DFT results

Within rMS-RPBEl, the (001) face of tungsten phosphide WP<sub>4</sub> [C2/c, no. 15] (5.4 Å thick film) is found to have a computed bandgap of 0.00 eV.
the magnesium cadmium mercury sulfide Mg<sub>2</sub>CdHg<sub>5</sub>S<sub>8</sub> [I-42m, no. 121] was studied in HSE06, where its computed bandgap equals 1.38 eV.
Within PBEsol, the (100) surface of Ca2Pd6Sb [C2/m] (14.2 Å film) is found to have a computed bandgap of 0.00 eV.
Within LDA, the Lu-Ni-Pd-Pb compound Lu<sub>3</sub>Ni<sub>2</sub>PdPb<sub>3</sub> [P-62m, no. 189] is found to have a computed bandgap of 0.00 eV.
PdCuZnAl [P4mm] was studied in HISS, where its computed bandgap equals 0.00 eV.
The (110) face of Ti-Ru-Pd compound Ti<sub>3</sub>RuPd<sub>4</sub> [P4/mmm, no. 123] (11.2 Å thick film) was studied in PBEsol, where its computed bandgap equals 0.00 eV.
Within HSE06, MgHgZn2Se2S2 [Cm] is found to have a computed bandgap of 1.92 eV.
Within HISS, a (110)-oriented film of La-Ag-Cu compound LaAgCu (roughly 8 angstroms thick, using the ordered phase's crystallographic axes, outermost lanthanum atoms replaced by scandium) is found to have a computed bandgap of 0.00 eV.
Within HSE06+D3(BJ), HfNbS<sub>2</sub>Te<sub>2</sub> [P2/m, no. 10] is found to have a computed bandgap of 0.00 eV.
Within optB88-vdW, a (110)-oriented film of Ca-Mg-Y-Zn compound CaMgYZn (around 10 angstroms thick, outermost calcium swapped out for scandium) is found to have a computed bandgap of 0.00 eV.
Within PBEsol, the (0001) face of scandium nickel silicide Sc<sub>2</sub>Ni<sub>6</sub>Si [P-3m1, no. 164] (21.2 Å thick film) is found to have a computed bandgap of 0.00 eV.
Within TM, the Sc-Fe-Pd compound Sc<sub>2</sub>FePd [P4/mmm, no. 123] is found to have a computed bandgap of 0.00 eV.
Within r2SCAN, the (001) face of Pt-Cu compound Pt<sub>2</sub>Cu [I4/mmm, no. 139] (5.6 Å thick film) is found to have a computed bandgap of 0.00 eV.
A 2D sheet of scandium sulfide Sc<sub>2</sub>S<sub>3</sub> [P-3m1, no. 164] (2 layers thick) was studied in HSE06+D3, where its computed bandgap equals 2.81 eV. Experiment gives bulk Sc2S3 (Fddd) a band gap of 2.78 eV.
Within TASK, ordered PbSe<sub>0.5</sub>Te<sub>0.5</sub> [P4/nmm, no. 129] is found to have a computed bandgap of 1.35 eV. Experimentally, PbSe0.5Te0.5 (alloy, Fm-3m) has a band gap of 0.3 eV (300 K, optical gap).
Within HSE06, the (10-10) surface of ScRu3Sn2 [P-3m1] (11.7 Å film) is found to have a computed bandgap of 0.00 eV.
The (11-20) face of tantalum tungsten molybdenum nitride TaW<sub>2</sub>MoN<sub>4</sub> [P-6m2, no. 187] (5.7 Å thick film) was studied in HSEsol+SOC, where its computed bandgap equals 0.00 eV.
The (100) face of In<sub>5</sub>GaAs<sub>2</sub>Sb<sub>4</sub> [C2, no. 5] (13.4 Å thick film) was studied in HISS, where its computed bandgap equals 0.94 eV.
Within PBEsol, Ca2Pd3RhGe2P2 [C2] is found to have a computed bandgap of 0.00 eV.
Within r2SCAN, the Y-Co-Ni-Sn compound YCoNi<sub>3</sub>Sn<sub>6</sub> [Cm, no. 8] is found to have a computed bandgap of 0.00 eV.
A (110)-oriented film of Au-Zn-Ga compound AuZn<sub>2</sub>Ga (around 7 angstroms thick, outermost gold swapped out for nickel) was studied in HSE06, where its computed bandgap equals 0.00 eV.
Within r2SCAN, the yttrium vanadium nitride YVN<sub>2</sub> [P6<sub>3</sub>/mmc, no. 194] (remark: doubtful: the gap is so narrow that the bands may be crossed or inverted) is found to have a computed bandgap of 0.05 eV.
The (001) surface of RbHgBr3 [C2/m] (20.4 Å film) was studied in N12-SX, where its computed bandgap equals 3.43 eV.
The (001) face of gadolinium zirconium oxide Gd<sub>2</sub>ZrO<sub>5</sub> [Cmcm, no. 63] (10.9 Å thick film) was studied in HSEsol, where its computed bandgap equals 4.03 eV.